Compound & Symmetry & System & measured & Theory & Remark & Result \\
\hline
CaCdSi & Cmcm, orthorhombic & - & - & PBEsol & - & V/N 22 A^3/atom \\
Cd4ZnS4Se & R3m & +1.2% biaxial strain in the (0001) plane & - & Stillinger-Weber (force field) & - & E$_{strained}$ − E$_{unstrained}$ 3.010 meV/atom; half-trace of the in-plane stress tensor (compression negative) 1.629 GPa \\
MgCd5S3Se3 & P3m1 & - & - & HSE06 & - & calculated energy gap 1.9 eV \\
Mg$_{3}$CdPt$_{4}$In$_{4}$ & P-43m, cubic & - & - & r2SCAN+rVV10+SOC & - & N(E) within ~0.4 eV of E$_{F}$ 0.415 states/eV per atom; E$_{mix}$ (ref. MgPtIn and CdPtIn, both F-43m) -1.758 meV/atom \\
ZrTiNi$_{2}$Ge$_{4}$ & P4mm, tetragonal & 20 GPa & - & MACE-MPA-0 (machine-learned potential) & - & V/N 14 A^3/atom \\
Ag$_{6}$TeSe$_{6}$ & R-3m, rhombohedral & - & - & SevenNet-0 (machine-learned potential) & without LO-TO splitting & highest phonon wavenumber at q = 0 (without LO–TO splitting) 191 cm-1 \\
Ba$_{4}$BiCl$_{5}$ & Immm, orthorhombic & - & - & PBEsol & doubtful & directionally averaged hole effective mass (harmonic mean) 0.464 m_e \\
SrPbZnO$_{2}$ICl & Cm, monoclinic & - & - & MACE-MPA-0 (machine-learned potential) & - & G$_{H}$ 11.75 GPa; E$_{Hill}$ 30.39 GPa; Voigt-Reuss-Hill Poisson ratio ν$_{VRH}$ 0.293; polycrystalline longitudinal sound velocity 2.729 km s⁻¹; shear sound speed (polycrystalline) 1.477 km s⁻¹; Debye temperature derived from elastic moduli 169.2 K \\
Nb$_{6}$RuAlC$_{4}$ & P-6m2, hexagonal & - & - & PBEsol & - & N(E) within ~0.4 eV of E$_{F}$ 0.448 states/eV per atom; G$_{H}$ 95.80 GPa; E$_{Hill}$ 253.0 GPa; stiffness matrix element C11 418.9 GPa; stiffness matrix element C12 119.0 GPa; stiffness matrix element C13 159.6 GPa \\
NaLi$_{2}$BN$_{2}$ & I4/mmm, tetragonal & - & - & HSE06 & - & calculated E$_{g}$ (direct) 3.823 eV \\
MgBeZnSe3 & P3m1 & +1.2% shear strain between [1-100] and [0001] & - & PBEsol & without LO-TO splitting & highest phonon wavenumber at q = 0 (without LO–TO splitting) 516 cm-1 \\
Sn$_{3}$InO & Pm-3m, cubic & - & - & PBEsol & - & V/N 23 A^3/atom \\
MgHf2C & R3m & - & - & RPA@r2SCAN & - & ΔH$_{f}$ -0.5 eV atom⁻¹ \\
ZrRu$_{3}$B & Pm-3m, cubic & - & - & HSE03+SOC & - & N(E) within ~0.2 eV of E$_{F}$ 0.324 states/eV per atom \\
Ca$_{2}$Pt$_{3}$Au$_{3}$Al$_{4}$ & Cmmm, orthorhombic & - & - & r2SCAN & - & ΔH$_{f}$ -0.8 eV atom⁻¹ \\
chalcopyrite MgSiAs$_{2}$ & I-42d, tetragonal & 1 GPa & MgSiAs2 (I-42d) at ambient pressure: optical gap 1.83 eV (at an unstated temperature) & HSE06 & - & calculated E$_{g}$ (direct) 1.768 eV \\
BaAl2Se4 & I4/m & - & - & MACE-MPA-0 (machine-learned potential) & without LO-TO splitting & highest phonon wavenumber at q = 0 (without LO–TO splitting) 403 cm-1 \\
MgHg$_{3}$S$_{2}$Te$_{2}$ & Amm2, orthorhombic & - & - & PBEsol & - & bulk modulus B 48 GPa \\
trigonal AgC$_{2}$N$_{3}$ & P3$_{1}$21, trigonal & +4.5% [0001]/[11-20] shear strain & - & r2SCAN & - & mean nearest-neighbour distance 1.334 Å; shortest Ag nearest-neighbour distance 2.048 Å; longest Ag bond length in the first coordination shell 2.059 Å \\
TiPt$_{5}$P & P4/mmm, tetragonal & - & - & r2SCAN & - & V/N 15 A^3/atom \\
GaRhF6 & R-3 & - & - & PBEsol & - & G$_{H}$ 40.06 GPa; E$_{Hill}$ 94.42 GPa; stiffness matrix element C11 89.35 GPa; stiffness matrix element C12 0.70 GPa; stiffness matrix element C13 44.31 GPa \\
Y2SiMoO8 & I-4 & - & - & r2SCAN+D3(BJ)-ATM & - & static dielectric constant ε$_{0}$ 16 \\
PbNb$_{2}$O$_{6}$ & C2/m, monoclinic & - & PbNb2O6 (R3m): volume 13.62 Å³/atom (diffraction) & r2SCAN+rVV10 & - & V/N 15 A^3/atom \\
Ga$_{4}$SiGeS$_{2}$ & I-4, tetragonal & - & - & r2SCAN & - & highest Γ-point phonon frequency of the simulation cell 397.9 cm-1; E$_{mix}$ (ref. Ga$_{2}$GeS and Ga$_{2}$SiS, both I-42d) 0.261 meV/atom \\
GeSiC & P3m1, trigonal & 1.5 GPa & - & r2SCAN-L & - & N(E) within ~0.2 eV of E$_{F}$ 0.184 states/eV per atom \\
hexagonal CdTe & - & under uniaxial strain of +1% in the [0001] direction & CdTe (P63mc): band gap 1.47 eV (film, UV-Vis absorption) & SCAN & - & calculated energy gap 1.0 eV \\
PtGeS$_{2}$Se & C2/m, monoclinic & - & - & DD-RSH-CAM & - & calculated energy gap 1.9 eV \\
Cs$_{2}$Pb$_{2}$Br$_{3}$Cl$_{3}$ & Cm, monoclinic & - & - & SOGGA & - & directionally averaged hole effective mass (harmonic mean) 0.666 m_e; highest Γ-point phonon frequency of the simulation cell 189.1 cm-1 \\
Pb4Ge3Sn & R3m & - & - & PBEsol & without LO-TO splitting & highest phonon wavenumber at q = 0 (without LO–TO splitting) 226 cm-1 \\
Lu2S2Te & P-3m1 & - & - & PET-OMat-S (machine-learned potential) & - & bulk modulus B 67 GPa \\
Co3Si & Pm-3m & - & Co3Si (phase not stated): band gap 0 eV (metallic, no gap) & PBEsol & - & calculated energy gap 0.0 eV \\
MoW3O12 & Pm & - & - & PBEsol & doubtful: two programs disagree under PBEsol & calculated E$_{g}$ (direct) 1.139 eV \\